monoclinic Pd4Au (C2/m) / HSE06 / formation energy from the elements -0.03 eV/atom
tetragonal In2B2AsSb3 (P-4m2) / PET-OMAD-S (machine-learned potential) / V/N 23.9 A^3/atom
Y2Si3N6 (C2/m) / PBEsol / Voigt–Reuss–Hill shear modulus 81.07 GPa / Hill-averaged Young's modulus 205.0 GPa / highest Γ-point phonon frequency of the simulation cell 967.4 cm⁻¹ / polycrystalline Poisson's ratio ν (Hill average) 0.264 / polycrystalline longitudinal sound velocity 7.740 km/s / aggregate shear-wave velocity VS 4.381 km/s
hexagonal CsBeSb (P-6m2) / AM05 / elastic stiffness c13 5.52 GPa / elastic stiffness c33 53.16 GPa / elastic stiffness c44 12.99 GPa / polycrystalline Poisson's ratio ν (Hill average) 0.211 / polycrystalline longitudinal sound velocity 3.528 km/s / aggregate shear-wave velocity VS 2.134 km/s
tetragonal LaRhP (I4_1md) / HSE06 / V/N 20.3 A^3/atom
tetragonal Hf3Ni (P4/mmm) / MACE-MPA-0 (machine-learned potential) / Voigt–Reuss–Hill shear modulus 41.74 GPa / Hill-averaged Young's modulus 111.5 GPa / elastic stiffness c11 192.4 GPa / elastic stiffness c12 66.56 GPa / elastic stiffness c13 92.80 GPa / elastic stiffness c33 138.0 GPa
orthorhombic Pb2Sn2SeS2Te (Pmmm) / LDA (remark: doubtful: it includes the strain energy of another functional's geometry) / Pb2Sn2Se3Te–Pb2Sn2S3Te mixing energy (Pmmm endmembers as reference) 11.50 meV/atom
CdGa2PbAs4 (I-42m) / PBE0-1/3 / calculated Eg 1.20 eV
monoclinic In4SiO8 (C2/m) / MACE-MPA-0 (machine-learned potential) / formation energy from the elements -1.83 eV/atom
trigonal Al6N2PAs3 (P3m1) / PBEsol / formation energy from the elements -0.45 eV/atom
tetragonal MoRu3Cu2 (P4/mmm) / r²SCAN / ρ_calc 10.92 g/cm3 / average nearest-neighbour interatomic distance 2.615 angstrom / a 2.724 angstrom / lattice constant c 10.78 angstrom / average nearest-neighbor distance at the 12-coordinate Ru site 2.665 angstrom
rhombohedral H4PbNCl3 (R3) / PBEsol / harmonic mean of the directional hole effective masses 0.449 m_e / Voigt–Reuss–Hill shear modulus 6.60 GPa / Hill-averaged Young's modulus 18.39 GPa / elastic stiffness c11 35.38 GPa / elastic stiffness c12 25.73 GPa
Ti2MoAu (Fm-3m) / PBEsol / mean Fermi velocity ⟨vF⟩ 3.169 10⁵ m/s / Voigt–Reuss–Hill shear modulus 64.57 GPa / Hill-averaged Young's modulus 173.5 GPa / elastic stiffness c11 258.6 GPa / elastic stiffness c12 147.9 GPa / elastic stiffness c44 71.60 GPa
orthorhombic InGa (Cmcm) / r²SCAN / calculated Eg 0.00 eV
monoclinic MgSeS (Cm) / HSE03 / V/N 22.5 A^3/atom
orthorhombic Hf2Zn3Ga (Pmm2) / PBEsol (remark: without LO-TO splitting) / top zone-centre optical mode 260 cm⁻¹
orthorhombic Nb2PtAu (Cmmm) / MACE-MPA-0 (machine-learned potential) / lowest optical phonon frequency at Γ (imaginary shown as negative) 79.82 cm⁻¹
rhombohedral HgRhF6 (R-3) / r²SCAN / V/N 14.0 A^3/atom
tetragonal V4CoAg (P4/mmm), using the Ti4CoAg cell parameters / PBEsol / lowest optical phonon frequency at Γ (imaginary shown as negative) -122.3 cm⁻¹
cubic PbWF6 (Fm-3m) / PET-MAD-S 1.6 (machine-learned potential) / lowest optical phonon frequency at Γ (imaginary shown as negative) 37.53 cm⁻¹
AgZn2InSe4 (I-42m), -4.5% biaxial strain in the (001) plane, other dimensions held / HSE06 / calculated Eg 1.66 eV
PtAu3 (C2/m) / PBEsol / DOS near EF (about ±0.2 eV) 0.401 states/eV per atom / mean Fermi velocity ⟨vF⟩ 7.645 10⁵ m/s
trigonal RaSr2Se3 (P-3m1), +1% isotropic strain within the (11-20) plane / PET-MAD-S 1.6 (machine-learned potential) / V/N 34.2 A^3/atom
orthorhombic AlCoCuNi (Pmmm) / LDA / magnetization M 0.15 μB per atom
tetragonal Al8Ga (I4/mmm) / HSE06 (remark: doubtful: it includes the strain energy of another functional's geometry) / formation energy from the elements 0.02 eV/atom
PtN2 (Pa-3) / PBEsol / lowest optical phonon frequency at Γ (imaginary shown as negative) 179.3 cm⁻¹ / mean clamped-ion dielectric constant 18.28 / static refractive index n(0) averaged over directions 4.275 / birefringence Δn (ne − no) 0.000
SnGeSeTe (P21/m) / DD-PBE0 (remark: doubtful: the step to a band edge, which was taken from another method's bands, may not hold here) / calculated Eg 0.59 eV
B8 barium oxide, -1% isotropic strain within the (10-10) plane / r²SCAN / lowest optical phonon frequency at Γ (imaginary shown as negative) 81.93 cm⁻¹ / isotropic average of the lattice thermal conductivity tensor at 300 K 5.058 W/(m K) / lattice thermal conductivity perpendicular to the c axis at 300 K 4.791 W/(m K) / c-axis phonon thermal conductivity κph at T = 300 K 5.593 W/(m K) / directionally averaged lattice thermal conductivity at 300 K without isotope scattering 5.072 W/(m K); vs measured: unstrained BaO (Fm-3m): thermal conductivity 3 W/(m K) (ceramic, 298 K), thermal conductivity 3 W/(m K) (300 K, experimental value quoted from Landolt-Börnstein)
YAg2Zn2 (I4/mmm), +1.2% biaxial strain in the (110) plane / r2SCAN+D3(BJ)-ATM+SOC / DOS near EF (about ±0.2 eV) 0.498 states/eV per atom
LaAlCN2O2 (P3m1) / PBEsol / V/N 13.0 A^3/atom
trigonal In2Al4P3As3 (P3m1), -2% isotropic strain within the (0001) plane / PET-OMAD-S (machine-learned potential) (remark: without LO-TO splitting) / top zone-centre optical mode 449 cm⁻¹
tetragonal W2Nb2GeSi7 (P4mm) / r2SCAN+SOC / formation energy from the elements -0.31 eV/atom